| Compound | Space group | Case | Method | Remark | Result | experiment |
|---|---|---|---|---|---|---|
| BiNaTe2 | R-3m, No. 166 | - | r2SCAN+rVV10 | - | theoretical band gap 1.41 eV | - |
| Nb6Mn3O11 | P-3m1, No. 164 | - | r2SCAN+U | - | volume 12.3 Å³ per atom | - |
| Er4GeTe3 | Cmmm | - | r²SCAN | - | phonon-limited resistivity at 300 K 32.8 μΩ cm | - |
| Cu3Mo2O10H2 | P-1, No. 2 | temperature: 300 | Boltzmann equation in PET-OMat, on a structure that the potential relaxed and DFT didn't | without scattering by spins | lattice thermal conductivity along b at 300 K by the Boltzmann equation in a learned potential 1.29 W/(m K); lattice thermal conductivity along c at 300 K by the Boltzmann equation in a learned potential 1.73 W/(m K) | - |
| LiSc3Rh4 | R-3m | (12-38) surface | r²SCAN | - | work function 3.59 eV | - |
| Cu7Ni | Fm-3m, No. 225 | - | r²SCAN | - | bulk modulus 172 GPa | - |
| Y4N3S | R-3m, No. 166 | - | r²SCAN | - | volume 16.2 Å³ per atom | - |
| Fe3Se4S2 | Pm, No. 6 | - | r²SCAN | - | density 6.52 g/cm³; energy above competing phases 47 meV/atom; cohesive energy 3.68 eV/atom | - |
| Al4Bi2O9 | Pbam, No. 55 | - | r²SCAN | - | bulk modulus 122 GPa | bulk modulus 122 GPa (synchrotron powder XRD in diamond anvil cell) |
| Hf4ScN4 | I4/m, No. 87 | - | r²SCAN | - | root-mean-square Fermi velocity 5.13 10⁵ m/s; plasma frequency along a 3.79 eV; plasma frequency along b 3.79 eV; plasma frequency along c 4.73 eV | - |
| Mg5Pd2 | P63/mmc | - | r²SCAN | - | density 4.20 g/cm³; energy above competing phases -4 meV/atom; cohesive energy 2.86 eV/atom; states at Fermi level 0.38 per eV per atom | - |
| Sn4SbSe7 | P-3m1, No. 164 | - | r2SCAN+rVV10 | - | shear modulus 12 GPa; Young's modulus 33 GPa | - |